First-principles data

Formula; Symmetry; Case; observed; Theory; Remark; Result
Mn3Pd5; P4/mmm, tetragonal; spins ferromagnetic; Mn3Pd5 (orthorhombic, Cmmm): ordered moment 3.4 μB (powder, for Mn, other of two inequivalent Mn sites, neutron diffraction); LDA; -; "DOS within ~0.4 eV of EF 0.689 states/eV per atom; spin polarization P close to the Fermi level -1.05 %; highest spin magnetic moment among all atomic sites 3.759 μ_B"
simple hexagonal Si; P6/mmm; started as P6/mmm; -; r2SCAN+D4; -; DOS within ~0.4 eV of EF 0.347 states/eV per atom
Pt2Ag; Cmcm, orthorhombic; -; -; r²SCAN; -; DOS within ~0.4 eV of EF 0.940 states/eV per atom
CuSeO3 (copper selenite); P2_1/m, monoclinic; on the lattice of AgSeO3; unstrained CuSeO3 (monoclinic, P21/c): ordered moment 0.73 μB (for Cu, 1.5 K, neutron diffraction); PBEsol; -; "DOS within ~0.4 eV of EF 0.458 states/eV per atom; spin polarization P close to the Fermi level -24.74 %; highest spin magnetic moment among all atomic sites 0.391 μ_B"
Ag8In3Sn; R3m, rhombohedral; +2% uniaxial strain along [0001]; -; PBEsol; -; "DOS within ~0.4 eV of EF 0.344 states/eV per atom; energy difference ΔE with respect to the unstrained lattice 1.815 meV/atom; uniaxial stress (tension positive) 1.656 GPa"
W2CoRh; P1; P1 order with 67% unlike pairs; -; vdW-DF3-opt1; -; DOS within ~0.4 eV of EF 0.829 states/eV per atom
NbW3Se7Te; P3m1, trigonal; -1.5% uniaxial strain along [1-100]; -; HSE12; -; DOS within ~0.4 eV of EF 0.192 states/eV per atom
Ba2FeO5; I4mm, tetragonal; spins up-up-down; -; SOGGA; doubtful: the average over energy may be far from the value at the Fermi level itself, and can even change the other way; DOS within ~0.4 eV of EF 0.451 states/eV per atom
Cu2GaMnSe4; Ama2; -; -; SOGGA11; not the ground state; "DOS within ~0.4 eV of EF 0.404 states/eV per atom; spin polarization P close to the Fermi level 41.06 %; highest spin magnetic moment among all atomic sites 3.976 μ_B"
WSn2; Fddd, orthorhombic; -; -; r²SCAN; -; DOS within ~0.4 eV of EF 0.406 states/eV per atom
Ni2AgS4; P2/m, monoclinic; at 3 GPa; -; LDA; -; DOS within ~0.4 eV of EF 0.437 states/eV per atom
Ti2Co2SiGe; Pm, monoclinic; Pm order with 58% unlike pairs; -; r²SCAN; -; "DOS within ~0.4 eV of EF 0.707 states/eV per atom; energy relative to the Pmc21 ordering with 25% unlike pairs -0.374 meV/atom"